- tetragonal Sr2Ni2GaGe (strontium nickel gallium germanide) (space group P4mm, no. 99): GGA-PBEsol K_0 37 GPa
- monoclinic PbZn3SSe3 (space group Cm, no. 8): PET-OMat-S (machine-learned potential) K_0 36 GPa
- monoclinic ZnCd2HgSe4 (zinc cadmium mercury selenide) (space group Cm, no. 8): GGA-PBEsol K_0 53 GPa
- LiNbO3-type magnesium titanate (space group R3c, no. 161): MACE-MPA-0 (machine-learned potential) K_0 155 GPa [experimental value: MgTiO3 (R-3): bulk modulus 161 GPa (single crystal, high-pressure single-crystal X-ray diffraction)]
- rhombohedral Ga2Al3PAs4 (space group R3m, no. 160): PET-OMat-S (machine-learned potential) K_0 67 GPa
- MoTa2W3 (space group Amm2): EAM (force field) K_0 254 GPa
- triclinic MgZn3Ge4As8 (space group P1, no. 1): GGA-PBEsol K_0 65 GPa
- AgNiIn2Bi2 (space group F222): PET-OMat-S (machine-learned potential) K_0 62 GPa
- trigonal Ca3SSe2 (space group P-3m1, no. 164): GGA-PBEsol K_0 55 GPa
- rhombohedral CdTl4Sb4S (space group R3m, no. 160): GGA-PBEsol K_0 38 GPa
- orthorhombic Sn2Ge5C (space group Cmm2, no. 35): GGA-PBEsol K_0 71 GPa
- tetragonal MgGa2Ge (magnesium gallium germanide) (space group P4/mmm, no. 123): r2SCAN meta-GGA (remark: doubtful: it relaxed to a cell whose proportions differ from the given one's by over 8%) K_0 60 GPa
- monoclinic InAl5GaP4Sb3 (space group Cm, no. 8): PET-OMat-S+D3(BJ) (machine-learned potential) K_0 65 GPa
- monoclinic CsRbThBaS4 (space group P2/m, no. 10): MACE-MPA-0 (machine-learned potential) K_0 34 GPa
- Lu4Pd3PtBi4 (space group P-43m): PET-OMat-S (machine-learned potential) K_0 83 GPa
- orthorhombic Ta-W-Mo-Cu compound Ta4WMoCu2 (space group Amm2, no. 38): PET-OMAD-S (machine-learned potential) K_0 204 GPa
- tetragonal Ba-Sr-Zn compound BaSr3Zn2 (space group P4mm, no. 99): HSE06 hybrid DFT K_0 16 GPa
- rhombohedral Ti2Pt2GePb (space group R3m, no. 160): PET-OMAD-S (machine-learned potential) K_0 144 GPa
- NiPtH6 (space group R-3): GGA-PBEsol K_0 50 GPa
- CaMgPH (space group P4/nmm): PET-OMAD-S (machine-learned potential) K_0 46 GPa
- tetragonal Mg-Zr-Rh-In compound Mg2ZrRh4In (space group P4/mmm, no. 123): PET-OMat-S (machine-learned potential) K_0 140 GPa
- MgNb2Rh3 (space group P4/mmm): HSE06 hybrid DFT K_0 178 GPa
- tetragonal AgCu2VSe4 (silver copper vanadium selenide) (space group P-42m, no. 111): PET-MAD-S 1.6 (machine-learned potential) K_0 30 GPa
- trigonal Zr3SeTe5 (space group P3m1, no. 156): HSE06+D3(BJ) K_0 37 GPa